According to DFT-PBE, a (11-20) slab of CuZnS2 (P3m1) (slab thickness = 9.4 Å) has a workfunction of 5.81 eV.
According to DFT-PBEsol, the (110) surface of anatase-type ZrO2 (I41/amd) (5.6 Å film) has an IP of 6.70 eV.
According to PET-OMat-S (machine-learned potential), a (001) slab of γ-TiCu (P4/nmm) (slab thickness = 5.8 Å) has a γ_surf of 2.42 J m⁻².
According to AM05, cubic boron arsenide has a Hill shear modulus of 128.7 GPa, a Young's modulus (Voigt–Reuss–Hill average) of 295.5 GPa, an elastic tensor component C11 of 277.0 GPa, an elastic tensor component C12 of 71.46 GPa, an elastic tensor component C44 of 149.6 GPa and a Poisson's ratio (Hill) of 0.148. When BAs (F-43m) is measured, the shear modulus is 128 GPa (zinc blende, single crystal, from measured elastic constants), the Young's modulus is 388 GPa (cubic, single crystal), the C11 is 285 GPa (zinc blende, single crystal, surface acoustic waves and picosecond ultrasonics), the C12 is 79.5 GPa (cubic, single crystal, 298 K), the C44 is 149 GPa (zinc blende, single crystal, 300 K, picosecond ultrasonics with literature bulk modulus) and the Poisson's ratio is 0.22 (cubic).